Computed values

[optB88-vdW] GaTi2C (space group R3m, No. 160), (11-20) surface, 7.6-Å-thick slab: calculated band-gap energy = 0.00 eV
[HSE06 hybrid DFT] Sn3AlZn4Ba2 (space group P-4m2, No. 115): calculated band-gap energy = 0.00 eV
[DFT-LDA] Ga2In2S3Se (space group Cm, No. 8), sheet, 2-layer: calculated band-gap energy = 1.32 eV
[HSE06 hybrid DFT] TiNiSnS3 (space group P21/m): calculated band-gap energy = 0.00 eV
[HSE06 hybrid DFT] IrKCs2H6 (space group Fm-3m, No. 225): calculated band-gap energy = 3.94 eV
[vdW-DF-C09] Zr4Ti4Cu3Ag (space group Cm): calculated band-gap energy = 0.00 eV
[HISS] Zn2SeTe (space group Cm, No. 8), (010) surface, 10.4-Å-thick slab: calculated band-gap energy = 2.99 eV; vs measured: bulk ZnSe0.5Te0.5 (alloy, F-43m): band gap = 2.3 eV
[HSE06 hybrid DFT] Cu3Ti (space group Pm-3m, No. 221): calculated band-gap energy = 0.00 eV
[PBEsol+DMFT] MoW2Ta3 (space group P4/mmm, No. 123): calculated band-gap energy = 0.00 eV
[HSE06 hybrid DFT] CuAu2Ta (space group P4mm, No. 99), (110) surface, 10.1-Å-thick slab: calculated band-gap energy = 0.00 eV
[HISS] AlInZr2 (space group P4/mmm, No. 123), (110) surface, 8.6-Å-thick slab: calculated band-gap energy = 0.00 eV
[HISS] InSn (space group Pmmn), (001) surface, 13.4 Å film: calculated band-gap energy = 0.00 eV; vs measured: bulk InSn (phase not stated): band gap = 0 eV (a metal, no gap)
[HSE06 hybrid DFT] SrMg5In6 (space group Cmmm): calculated band-gap energy = 0.00 eV
[HSE06 hybrid DFT] Zr2MnIn2S6 (space group C2/m, No. 12) (remark: not the ground state): calculated band-gap energy = 1.11 eV
[HISS] Zn5Au6Mg (space group Immm, No. 71), (001) surface, 19.7-Å-thick slab: calculated band-gap energy = 0.00 eV
[HSE06 hybrid DFT] Mo6Nb5Ta (space group Immm, No. 71): calculated band-gap energy = 0.00 eV
[N12-SX] Hg2STe (space group I-42d): calculated band-gap energy = 0.00 eV
[vdW-DF-cx] Au4CsRbP2 (space group F222, No. 22): calculated band-gap energy = 1.40 eV
[HSE06 hybrid DFT] Hf4ZnGa (space group P4/mcc), (101) surface, 8.1 Å film: calculated band-gap energy = 0.00 eV
[HSE12s] IrUSi3 (space group I4mm, No. 107): calculated band-gap energy = 0.00 eV; vs measured: band gap = 0 eV (a metal, no gap)
[HSE06 hybrid DFT] Ru3B (space group Cmcm, No. 63), (110) surface, 10.6-Å-thick slab: calculated band-gap energy = 0.00 eV
[WC] Ir6Zr2B (space group Fm-3m, No. 225): calculated band-gap energy = 0.00 eV
[DFT-LDA] Ag3Au2 (space group R-3m, No. 166): calculated band-gap energy = 0.00 eV
[HSE06 hybrid DFT] Sn4Ag3 (space group C2/m, No. 12), (001) surface, 16.6-Å-thick slab: calculated band-gap energy = 0.00 eV
[WC] SrNiCu2 (space group R-3m), (10-10) surface, 3.6 Å film: calculated band-gap energy = 0.00 eV
[HSE06 hybrid DFT] RuTaSi (space group P2_1/m, No. 11): calculated band-gap energy = 0.00 eV; vs measured: RuTaSi (oI36, Ima2): band gap = 0 eV (a metal, no gap)
[r2SCAN meta-GGA] CsKPdH2 (space group I4mm), (110) surface, 9.0 Å film: calculated band-gap energy = 1.58 eV
[PBEsol+DMFT] Co2CaSb2 (space group I4/mmm, No. 139), (100) surface, 8.5-Å-thick slab: calculated band-gap energy = 0.00 eV
[HSE06 hybrid DFT] Ga2In2STe5 (space group Cm, No. 8), (010) surface, 8.3-Å-thick slab: calculated band-gap energy = 2.13 eV
[HSE06 hybrid DFT] IrTaO4 (space group C2/m, No. 12), (100) surface, 5.9-Å-thick slab: calculated band-gap energy = 2.77 eV
[HSE06 hybrid DFT] Ni8ScP2 (space group C2/m, No. 12): calculated band-gap energy = 0.00 eV
[MS0] SnZnPdIr (space group I-4m2, No. 119): calculated band-gap energy = 0.00 eV